Calculated properties

When ordered W₀.₅Mo₀.₅Se₂ in P-6m2, hexagonal is calculated with GFN1-xTB (tight binding), the mean atomic volume is 19 Å^3/atom.
We ran PET-OMat-S (machine-learned potential) on ordered Sn₀.₂₅Si₀.₇₅O₂ in C2/m, monoclinic and found that its mean atomic volume is 9 Å^3/atom.
In the lab, InAs (F-43m) shows a volume of 27.79 Å³/atom (diffraction). When wurtzite InAs in P63mc is calculated with PBE, the mean atomic volume is 30 Å^3/atom.
We ran MACE-MPA-0 (machine-learned potential) on ordered In₀.₂₅Ga₀.₇₅As in P3m1, trigonal and found that its mean atomic volume is 25 Å^3/atom.
When Ti₃NbC₄ in Pmmm, orthorhombic (under biaxial strain of -2.4% in the (001) plane) is calculated with PBEsol, the mean atomic volume is 10 Å^3/atom.
We ran MACE-MPA-0 (machine-learned potential) on Na3SbAs2Cl2 in Fmm2 (at 6 GPa) and found that its mean atomic volume is 21 Å^3/atom.
We ran MEAM (force field) on LiMg2 in P63/mmc (+2% uniaxial strain along [0001]) and found that its mean atomic volume is 22 Å^3/atom.
When TiGeO₄ in Cmmm, orthorhombic is calculated with PBE, the mean atomic volume is 10 Å^3/atom.
As measured, SnCu3 (Pmmn) has a volume of 14.05 Å³/atom (diffraction). When SnCu₃ in Pmmn, orthorhombic is calculated with rSCAN, the mean atomic volume is 14 Å^3/atom.
We ran PET-OMat-S (machine-learned potential) on CoIrSi₂ in Pmn2₁, orthorhombic and found that its mean atomic volume is 13 Å^3/atom.
We ran PET-OMat-S (machine-learned potential) on RuHfN₂ in P-6m2, hexagonal and found that its mean atomic volume is 11 Å^3/atom.
We ran PBEsol on chalcopyrite-type SnZnSb₂ (+1.6% axial strain in the [001] direction) and found that its mean atomic volume is 31 Å^3/atom.